Calculated properties

Task: estimate the r2SCAN+rVV10 result for ZrTa$_2$O$_7$ in P2$_1$/c.
Answer: density 7.95 g/cm³, energy above the convex hull of competing phases 21 meV per atom and cohesion energy 7.57 eV per atom

Q: What does r²SCAN give for the (100) surface of Mg2SiO4 in Fd-3m?
A: The ionisation energy is 7.73 eV.

Task: estimate the r²SCAN result for a Ni$_2$Pd$_{13}$(11$\bar{2}$) slab in P$\bar{1}$.
Answer: E$_{vac}$ − E$_F$ 5.06 eV

Q: What does r²SCAN give for NiCuSi2 in Cmm2?
A: The density is 5.93 g/cm³, the energy above the convex hull of competing phases is 26 meV per atom, the cohesion energy is 4.73 eV per atom and the density of states at the Fermi level is 0.26 per eV per atom.

Q: What does r²SCAN give for a KCuTe(11$\bar{2}$3) slab in P6$_3$/mmc?
A: The γ$_{surf}$ is 0.37 J/m2.

Task: estimate the r²SCAN result for the (001) surface of Ca2Fe3RuSi4 in P1.
Answer: E$_{vac}$ − E$_F$ 2.11 eV

Task: estimate the r²SCAN result for Mo$_3$Ag$_2$Si$_5$ in P4/nmm.
Answer: average volume per atom 14.3 A^3/atom

Q: What does r2SCAN+U give for Lu$_2$NiO$_5$ in C2/m?
A: The formation energy per atom is -2.74 eV per atom.

Task: estimate the the RPA on formation and cohesion (on r2SCAN's orbitals) result for Sr$_3$(AsO$_4$)$_2$ in R$\bar{3}$m.
Answer: formation energy E$_f$ at the RPA level -2.61 eV per atom and RPA cohesive energy 4.91 eV per atom
Experiment gives it a formation enthalpy of -761 kcal/mol, or -2.538 eV/atom (precipitated).

Task: estimate the r²SCAN result for Sc$_4$MoN$_4$ in I4/mmm.
Answer: calculated E$_g$ 0.00 eV

Q: What does r²SCAN give for TaMn$_2$GeC$_2$ in P6$_3$/mmc?
A: The average volume per atom is 11.7 A^3/atom.

Task: estimate the r²SCAN result for SrZrAs$_2$ in R$\bar{3}$m.
Answer: modulus of elasticity in shear 48 GPa and Young's modulus 119 GPa

Q: What does r2SCAN+rVV10 give for Sr$_2$PtI$_2$ in P$\bar{3}$m1?
A: The density is 5.55 g/cm³, the energy above the convex hull of competing phases is 143 meV per atom and the cohesion energy is 3.94 eV per atom.

Task: estimate the r²SCAN result for V$_2$ReMn in Fm$\bar{3}$m.
Answer: density 10.56 g/cm³, energy above the convex hull of competing phases 21 meV per atom, cohesion energy 5.34 eV per atom and density of states at the Fermi level 0.53 per eV per atom

Task: estimate the HSE result for LuBiMn$_2$Si$_2$O$_{10}$ in C2.
Answer: highest magnetic moment on any atom 3.19 μB, magnetization 0.00 T and lowest energy among non-FM spin configurations, referenced to FM -8 meV per magnetic atom

Q: What does r2SCAN+U+rVV10 give for CuSe$_2$O$_5$ in C2/c?
A: The highest magnetic moment on any atom is 0.69 μB, the magnetization is 0.00 T and the lowest energy among non-FM spin configurations, referenced to FM is -17 meV per magnetic atom.
In experiments on CuSe2O5 (C2/c), the ordered moment is 0.52 μB (for Cu, at 6 K, by neutron diffraction, on a single crystal).

Q: What does r2SCAN+U+rVV10 give for NaFeBr$_4$ in P2$_1$2$_1$2$_1$?
A: The calculated E$_g$^dir is 2.22 eV.

Task: estimate the r²SCAN result for Al$_2$RhO$_5$ in Cmcm.
Answer: formation energy per atom -2.27 eV per atom

Task: estimate the r²SCAN result for SrTiO in Pmma.
Answer: calculated E$_g$ 0.00 eV

Q: What does r2SCAN+rVV10 give for a (011) slab of niter (KNO$_3$)?
A: The ionisation energy is 6.13 eV.

Q: What does HSE give for MgAl$_2$SiN$_4$ in Pc?
A: The calculated E$_g$ is 5.45 eV.

Task: estimate the GGA-PBEsol result for a ScCoPdSn(113) slab in P4/nmm.
Answer: E$_{vac}$ − E$_F$ 3.98 eV

Task: estimate the r²SCAN result for NaCa6Ni3O12 in R32.
Answer: average volume per atom 11.4 A^3/atom

Task: estimate the r2SCAN+rVV10 result for AgSbTe3 in R-3m.
Answer: average volume per atom 28.4 A^3/atom

Task: estimate the HSE06 with spin-orbit coupling result for BaIn$_2$Te$_2$Se$_2$ in Cccm.
Answer: HSE06 direct–fundamental gap difference including SOC 0.23 eV and HSE06 energy gap without minus with spin-orbit interaction 0.17 eV

Q: What does r²SCAN give for Ti$_4$CrC$_3$ in Pbcm?
A: The highest magnetic moment on any atom is 3.67 μB, the magnetization is 0.00 T, the absolute value of the spin polarization at E$_F$ is 0.00 % and the lowest energy among non-FM spin configurations, referenced to FM is -279 meV per magnetic atom.

Q: What does r2SCAN+U give for MnTi2GeO6 in P-3?
A: The formation energy per atom is -2.65 eV per atom.

Q: What does GGA-PBEsol give for HfMo$_4$C$_5$ in R$\bar{3}$m?
A: The modulus of elasticity in shear is 218 GPa and the Young's modulus is 540 GPa.

Q: What does r2SCAN+U give for SrMnGeO$_5$ in C2/c?
A: The density is 5.07 g/cm³ and the energy above the convex hull of competing phases is 19 meV per atom.

Task: estimate the r2SCAN+rVV10 result for Pt$_3$CTe in P2$_1$.
Answer: density 13.77 g/cm³, energy above the convex hull of competing phases 98 meV per atom, cohesion energy 5.77 eV per atom and density of states at the Fermi level 0.44 per eV per atom

Task: estimate the r²SCAN result for CoNi4Cu in Pmmm.
Answer: highest magnetic moment on any atom 2.01 μB, magnetization 0.80 T, absolute value of the spin polarization at E$_F$ 75 % and lowest energy among non-FM spin configurations, referenced to FM 5 meV per magnetic atom

Q: What does r2SCAN+U give for Fe$_{11}$O$_{16}$ in P2/m?
A: The formation energy per atom is -1.66 eV per atom.